[hybrid DFT (HSE06)] Sr15LaTa7TcO24N8 (No. 1): calculated band gap = 2.1 eV
[r²SCAN+D4] H2TeO4 (No. 14): density = 4.75 g/cm³, energy above competing phases = 13 meV/atom
[r²SCAN+rVV10] Lu5Tl4B8 (lutetium thallium boride) (No. 166): density = 11.15 g/cm³, energy above competing phases = 45 meV/atom, cohesive energy = 5.44 eV/atom, states at Fermi level = 0.33 per eV per atom
[DFT (r2SCAN)] Ca15Ti15Tc2O48 (calcium titanium technetium oxide) (No. 1): magnetisation = 0.08 T
[DFT (r2SCAN)] NaTaSiO5 (No. 15): density = 5.31 g/cm³, energy above competing phases = -18 meV/atom, cohesive energy = 6.45 eV/atom
[hybrid DFT (HSE06)] Ga3AlN4 (gallium aluminum nitride) (No. 6): calculated least direct gap = 3.72 eV, calculated band gap with spin-orbit coupling = 3.72 eV; vs measured: Ga3AlN4 (alloy, P63mc): band gap 3.95 eV (film, 106 nm, 300 K, spectroscopic ellipsometry)
[DFT-PBEsol] Sm-Ir-Ag compound Sm2IrAg (No. 11): formation energy = -0.5 eV per atom
[DFT (r2SCAN)] (0001)-oriented Zr21Si6C6N22 surface (No. 164): work function = 3.9 eV
[hybrid DFT (HSE06)] GaTiF6 (gallium titanium fluoride) (No. 2): volume = 14 Å³ per atom
[r²SCAN+rVV10] Li2TlCa4InO8 (No. 3): bulk modulus = 116 GPa
[hybrid DFT (HSE06)] MgMo2O7 (P21/c): calculated band gap = 5.1 eV
[DFT (r2SCAN)] Ni-Ir compound NiIr2 (No. 71), (013) face, treated as non-magnetic: work function = 5.5 eV
[DFT (r2SCAN)] La-Pd-Sn compound LaPd2Sn (No. 51), (001) face: work function = 3.7 eV
[DFT (r2SCAN)] Lu3O (lutetium oxide) (No. 164): magnetic moment = 0.0 μB per atom
[DFT (r2SCAN)] Bi4Ti9O18 (bismuth titanium oxide) (No. 2): density = 5.38 g/cm³, energy above competing phases = 76 meV/atom, cohesive energy = 6.13 eV/atom, states at Fermi level = 0.14 per eV per atom
[DFT (r2SCAN)] Cs2BaSc9Hf6N18 (No. 162): formation energy = -1.8 eV per atom
[r²SCAN+D4] CuBi2Sb2 (copper bismuth antimonide) (No. 166), (10-14) face: surface energy = 0.5 J/m²
[r²SCAN+rVV10] Al3SbP2 (No. 9): magnetic moment = 0.0 μB per atom
[DFT (r2SCAN)] Ba2CdIn (Fm-3m): formation energy = -0.4 eV per atom
[DFT (r2SCAN)] Ir-Zn-Al compound IrZn2Al4 (No. 63): density = 6.71 g/cm³, energy above competing phases = 18 meV/atom, cohesive energy = 3.90 eV/atom, states at Fermi level = 0.16 per eV per atom
[r²SCANh] ScAuPb (F-43m): formation energy = -0.7 eV per atom
[DFT (r2SCAN)] KBC7 (No. 47): formation energy = -0.1 eV per atom
[r²SCAN+rVV10] (100)-oriented Al4As2S3 surface (No. 36): surface energy = 0.8 J/m²
[DFT (r2SCAN)] Sr5Ge3 (strontium germanide) (No. 130), (102) face: surface energy = 0.7 J/m²
[r²SCAN+rVV10] Cu2MgSiTe3S (No. 8): magnetic moment = 0.0 μB per atom
[DFT (r2SCAN)] Hf17TiO19N11 (No. 8) (remark: the magnetic order is undecided): largest atomic moment = 0.66 μB, magnetisation = 0.02 T, lead of parallel spins over the best other order = 0.0 meV per magnetic atom
[HSE06 with spin-orbit coupling where it matters, at 300 K] CaAg2Sn2Cl8 (calcium silver tin chloride) (No. 34), carriers: holes: density-of-states mass of the holes in HSE06 = 0.68 mₑ
[DFT (r2SCAN)] Ga11AlO18 (P3): formation energy = -2.2 eV per atom
[DFT (r2SCAN)] HfZr2TiSi6Se2 (Pmma), (001) surface: surface energy = 0.1 J/m²
[DFT-PBEsol] Zr6Au3C4 (zirconium gold carbide) (No. 166): formation energy = -0.8 eV per atom
[hybrid DFT (HSE06)] LiAlW2N4 (lithium aluminum tungsten nitride) (No. 58): calculated least direct gap = 2.33 eV
[DFT (r2SCAN)] Ba2Ag(PO4)2 (No. 12): density = 4.38 g/cm³, energy above competing phases = -6 meV/atom, cohesive energy = 5.39 eV/atom